According to HSE, KBa2BiO5 (Immm) (-1.5% biaxial strain in the (010) plane, other dimensions held) has an average nearest-neighbor distance of 2.306 angstrom, a shortest center-to-vertex distance in the Bi coordination polyhedron of 2.084 angstrom and a distance from bismuth to the furthest atom in its first coordination sphere of 2.104 angstrom. According to r2SCANh, rubidium potassium cadmium oxide (RbKCdO2) (I4mm) (-1.5% (001) biaxial strain) has a computed band gap Eg of 2.76 eV. According to GGA-PBEsol, thallium copper bismuth chloride (TlCu2BiCl6) (R-3) has a mean atomic volume of 28.7 Å^3/atom. At the r²SCAN level, Ta3Cr5 (Cmmm) (-1.5% uniaxial strain along [010]) shows a distance from chromium to the furthest atom in its first coordination sphere of 3.125 angstrom and a mean lateral strain ε_lat of 0.584 %. According to r²SCAN, barium strontium calcium telluride (BaSr2CaTe4) (P2/m) has a ΔHf of -2.00 eV/atom. At the r²SCAN level, copper cobalt sulfide (Cu2CoS3) (Pmmn) (-0.5% [001] uniaxial strain) shows a mean atomic volume of 17.9 Å^3/atom. At the HSE12s level, the Co-Pt-Ni compound Co4Pt4Ni (I4/mmm) shows a magnetization M of 1.24 μB/atom. According to HSE06+D3, C3H9ClGe (P21/m) has a computed band gap Eg of 6.82 eV. At the r2SCAN+D3(BJ) level, rhombohedral Bi2Te3 (R-3m) (+2.4% uniaxial strain along [0001]) shows a mean atomic volume of 35.5 Å^3/atom. Experimentally, unstrained Bi2Te3 (R-3m) has a volume of 33.95 Å³/atom (diffraction). According to GGA-PBEsol, Sr2SbI (R-3m) has a harmonic mean of the directional hole effective masses of 0.461 m_e, a G_VRH of 14.42 GPa, an isotropic Young's modulus in the Voigt–Reuss–Hill (VRH) scheme of 36.14 GPa, a second-order elastic constant C11 of 48.25 GPa and a second-order elastic constant C12 of 15.61 GPa. At the GGA-PBEsol level, La2C2N4O (C2/c) shows a computed band gap Eg of 3.22 eV. According to PET-OMat-S (machine-learned potential), Ta4ReWMnCu (Pmm2) has a ΔHf of -0.14 eV/atom.